Computed values

formula & symmetry & case & expt. & theory & remark & result \\
\hline
Co3Pt2Fe3 & R-3m & - & - & MACE-MPA-0 (machine-learned potential) & - & lowest zone-center optical phonon frequency (negative if imaginary) 51.07 1/cm \\
RuLiC2O6 & R-3 & - & - & PBEsol & - & density of states within about 0.2 eV of the Fermi energy 0.428 states/eV per atom; spin polarization ratio near the Fermi energy -98.24 %; Hill-averaged shear modulus GH 46.25 GPa; Young's modulus (Voigt–Reuss–Hill average) 117.0 GPa; C11 206.8 GPa; C12 60.24 GPa \\
MgZn2SSe2 & P3m1 & - & - & PET-OMat-S (machine-learned potential) & - & mean atomic volume 19.1 Å^3/atom \\
Ga3InZn4La4 & Pm & - & - & PET-OMat-S (machine-learned potential) & without LO-TO splitting & top zone-centre optical mode 185 1/cm \\
TaCoIrAl5 & Pmm2 & - & - & r2SCAN & - & density of states within about 0.2 eV of the Fermi energy 0.460 states/eV per atom; Hill-averaged shear modulus GH 87.53 GPa; Young's modulus (Voigt–Reuss–Hill average) 223.0 GPa; Poisson's ratio νH in the Hill approximation 0.274; isotropic aggregate VP 5.831 km/s; polycrystalline transverse sound velocity 3.255 km/s \\
Ga5NiU & P4/mmm & - & volume 17.32 Å³/atom (diffraction) & PBEsol & not the ground state & mean atomic volume 16.7 Å^3/atom \\
AuCl3 & P21/c & - & - & rev-vdW-DF2 & - & E_onset (α = 10 μm⁻¹) 1.538 eV; power reflection coefficient at 589 nm 28.36 %; n(589 nm) 2.244; absorption index k at 589 nm 1.416; n(193 nm) 2.005; absorption index k at 193 nm 0.272 \\
HgSrF4 & Cmcm & - & - & SOGGA & doubtful: it includes the strain energy of another functional's geometry & formation energy per atom -2.52 eV per atom \\
beta-Zn2P2O7 & - & - & - & HSE06 & - & computed minimum direct band gap 6.539 eV; median photon energy hν for optical transitions 14.10 eV \\
Zn2BaCs2Se4 & C2/m & - & - & PBEsol & without LO-TO splitting & top zone-centre optical mode 229 1/cm \\
La2MgSiS6 & R-3 & - & - & HSE06 & - & computed minimum direct band gap 2.203 eV \\
V6Al2C & Immm & - & - & SevenNet-0 (machine-learned potential) & doubtful; without LO-TO splitting & top zone-centre optical mode 602 1/cm \\
Pt2CoTi3Si3 & P3m1 & - & - & r2SCAN & - & D_calc 7.668 g/cm3; mean nearest-neighbor separation 2.462 angstrom; lattice parameter a 3.996 angstrom; cell length c 10.60 angstrom; mean radius of the first coordination shell around the platinum site 2.510 angstrom \\
LiNaAl2Se4 & Pmm2 & - & - & PBEsol & - & relative energy vs. I-42m ordering -1.530 meV atom⁻¹ \\
Al4N2PSb & Cm & - & - & rev-vdW-DF2 & - & formation energy per atom -0.17 eV per atom \\
γ-GaSe & R3m & - & GaSe (phase not stated): hole mass 0.5 m_e (density-of-states, approximate value, p-type, Hall constant) & optB88-vdW & - & orientationally averaged effective hole mass (harmonic average) 0.274 mₑ \\
Rb2SBr4 & I4/mmm & - & - & r2SCAN & - & bulk modulus B0 11 GPa \\
RuSn4 & P3121 & - & - & PBEsol & - & formation energy per atom -0.17 eV per atom \\
Bi3Al2Ga & P3m1 & - & - & optPBE-vdW & - & C44 15.71 GPa; Poisson's ratio νH in the Hill approximation 0.265; isotropic aggregate VP 3.219 km/s; polycrystalline transverse sound velocity 1.820 km/s; θD^el 186.6 K \\
Bi2Se3 & R-3m & - & volume 28.38 Å³/atom (diffraction) & GFN1-xTB (tight binding) & - & mean atomic volume 24.5 Å^3/atom \\
InBi & P4/nmm & -3.6% biaxial strain in the (100) plane & - & HSE06 & - & density of states within about 0.2 eV of the Fermi energy 0.170 states/eV per atom \\
Cr2Te2BrI & Pmm2 & spins ferromagnetic & - & MS0 & - & density of states within about 0.4 eV of the Fermi energy 0.114 states/eV per atom; spin polarization ratio near the Fermi energy 76.29 %; maximum local spin moment 3.078 μB \\
GeH4 & P212121 & - & - & G0W0+BSE & - & median photon energy hν for optical transitions 9.277 eV \\
Ni2Fe3Pd2 & R3m & - & - & SevenNet-0 (machine-learned potential) & without LO-TO splitting & top zone-centre optical mode 330 1/cm \\
alpha-PbCsCl3 & - & -0.5% biaxial strain in the (001) plane & - & vdW-DF-C09 & - & energy relative to the unstrained structure 0.398 meV atom⁻¹; ⟨σ∥⟩ (tension positive) -0.371 GPa \\
PtGe & P63/mmc & - & - & PBEsol & - & bulk modulus B0 170 GPa \\
Zn4SSe3 & Pmm2 & - & - & HSE06 & - & computed band gap 2.47 eV \\
Ag3BrI2 & Imm2 & - & - & GFN1-xTB (tight binding) & without LO-TO splitting & top zone-centre optical mode 152 1/cm \\
Ir4P4Se3S & R3 & - & - & PET-OMat-S (machine-learned potential) & - & formation energy per atom -0.66 eV per atom \\
A15 SnTa3 & - & - & volume 18.36 Å³/atom (diffraction) & PBEsol & - & mean atomic volume 18.2 Å^3/atom \\
Hf2N2Se & P-3m1 & - & - & HSE06 & - & E_onset (α = 10 μm⁻¹) 3.552 eV; power reflection coefficient at 589 nm 24.15 %; n(589 nm) 2.932; absorption index k at 589 nm 0.000; n(193 nm) 2.540; absorption index k at 193 nm 1.998 \\
LiNbO3-type FeTiO3 & - & - & FeTiO3 (R-3): formation enthalpy -1237 kJ/mol (298 K, Kubaschewski's thermochemical tables) & r2SCAN & - & formation energy per atom -2.56 eV per atom \\